DFT results

TaMoCo10 in R-3 by SevenNet-l3i5 (machine-learned potential) (remark: without LO-TO splitting) => highest zone-center phonon frequency 300 cm⁻¹
trigonal Ag<sub>2</sub>AuSn in No. 156 by DFT-r2SCAN => formation energy 0.11 eV per atom
orthorhombic Ni<sub>5</sub>CoPd<sub>3</sub>Pt in No. 25 by DFT-r2SCAN => net magnetic moment 0.75 μB per atom
Sc4ZnAuAg6 in I4mm by DFT-PBEsol => lowest optical phonon at the zone centre (negative if imaginary) 48.67 cm⁻¹
orthorhombic SrGd<sub>2</sub>NiO<sub>5</sub> in No. 71 by rigid-ion Morse (force field) => lowest optical phonon at the zone centre (negative if imaginary) -34.56 cm⁻¹
monoclinic ZrTi<sub>3</sub>Pt<sub>4</sub>In<sub>2</sub>Sb<sub>2</sub> in No. 5 by DFT-r2SCAN => theoretical smallest direct gap 0.983 eV
orthorhombic Ba<sub>2</sub>RuPdZn in No. 44 by DFT-r2SCAN => volume 25.3 Å³ per atom
trigonal TiReS<sub>4</sub> in No. 164, under 1 GPa by DFT-HSE06 => largest spin moment on one atom 0.849 μB
orthorhombic Mn<sub>3</sub>Co<sub>3</sub>Al<sub>5</sub>Ge in No. 35 by PBEsol+SOC => net magnetic moment 0.58 μB per atom
tetragonal NaBeAs in No. 129 by DFT-r2SCAN => volume 17.2 Å³ per atom [experimental value: NaBeAs (P63/mmc): volume = 18.85 Å³/atom (diffraction)]
Cr3Fe in P63/mmc by PET-OMat-S (machine-learned potential) => lowest optical phonon at the zone centre (negative if imaginary) -125.8 cm⁻¹
trigonal Bi<sub>4</sub>As<sub>2</sub>Te<sub>3</sub> in No. 164 by SevenNet-l3i5+D3(BJ) (machine-learned potential) => elastic constant C44 27.05 GPa, Poisson's ratio (Hill average) 0.319
CaAuO2 in Cmmm by DFT-r2SCAN => theoretical band gap 0.00 eV
Li2Ta2Se3S in P3m1 by DFT-PBEsol => elastic constant C13 42.00 GPa, elastic constant C33 119.0 GPa, elastic constant C44 48.68 GPa, Poisson's ratio (Hill average) 0.219, longitudinal speed of sound in a polycrystal 4.440 km/s, transverse speed of sound in a polycrystal 2.664 km/s
trigonal ZrNb<sub>2</sub>Si<sub>2</sub>C<sub>5</sub> in No. 156, P3m1 atomic arrangement with 40% mixed pairs by BEEF-vdW => density of states within about 0.4 eV of the Fermi level 0.309 states/eV per atom
tetragonal MnNi<sub>5</sub>Ga<sub>4</sub> in No. 123 by PBEsol+DMFT => largest lasting moment of a d shell in the paramagnet 3.521 μB, largest instantaneous moment of a d shell 3.676 μB
orthorhombic CaLaIrAu in No. 38 by vdW-DF-cx => density of states within about 0.2 eV of the Fermi level 0.507 states/eV per atom, mean Fermi velocity 4.605 10⁵ m/s
tetragonal Ba<sub>2</sub>ZrSnO<sub>6</sub> in No. 123 by MACE-MPA-0 (machine-learned potential) => formation energy -2.86 eV per atom
orthorhombic ZnMnO<sub>2</sub>F<sub>2</sub> in No. 65 by r2SCAN+rVV10 => net magnetic moment 0.50 μB per atom
CF<sub>4</sub> phase II, under 1 GPa by HSE06+BSE => binding energy of the lowest direct exciton 3.380 eV, energy of the lowest bright exciton 9.764 eV, refractive index at 589 nm with excitons 1.364
Tl4MnSnF12 in R-3m, at 6 GPa by DFT (LDA) => net magnetic moment 0.17 μB per atom
orthorhombic Rb<sub>4</sub>ZrTiBi<sub>4</sub> in No. 23 by DFT-PBEsol => shear modulus (Hill average) 5.31 GPa, Young's modulus (Hill average) 14.31 GPa, Poisson's ratio (Hill average) 0.347, longitudinal speed of sound in a polycrystal 2.108 km/s, transverse speed of sound in a polycrystal 1.019 km/s
tetragonal Pt<sub>4</sub>CuAl<sub>5</sub> in No. 123 by MACE-MPA-0 (machine-learned potential) => lowest optical phonon at the zone centre (negative if imaginary) 49.71 cm⁻¹
orthorhombic ordered Zr<sub>0.75</sub>Hf<sub>0.25</sub>O<sub>2</sub> in No. 25, sheared by +4.5% between the [100] and [010] axes by HSE06@PBE => theoretical band gap 5.98 eV